Calculated properties

rhombohedral InTlP2Se6 (R-3, rhombohedral) | r2SCAN+rVV10 | atomic volume 27.9 A^3/atom; vs measured: InTlP2Se6 (P-1): volume 26.06 Å³/atom (175 K, diffraction)
rhombohedral GeClF3 (R3m, rhombohedral) | r2SCAN | atomic volume 21.8 A^3/atom
tetragonal CoMgCaH5 (P4/nmm, tetragonal) | r2SCAN | atomic volume 9.3 A^3/atom
CoF3 (P1) | r2SCAN+U | atomic volume 14.7 A^3/atom; vs measured: CoF3 (R-3c): volume 12.09 Å³/atom (diffraction)
monoclinic V3Fe7O16 (Cm, monoclinic) | r2SCAN+U | atomic volume 10.7 A^3/atom
Ba2LaOsO6 (R-3) | r2SCAN | atomic volume 15.8 A^3/atom
NaPbBiTe3 (Cm) | r2SCAN+rVV10 | atomic volume 33.0 A^3/atom
rhombohedral CrLaF6 (R-3m, rhombohedral) | r2SCAN+U | atomic volume 12.2 A^3/atom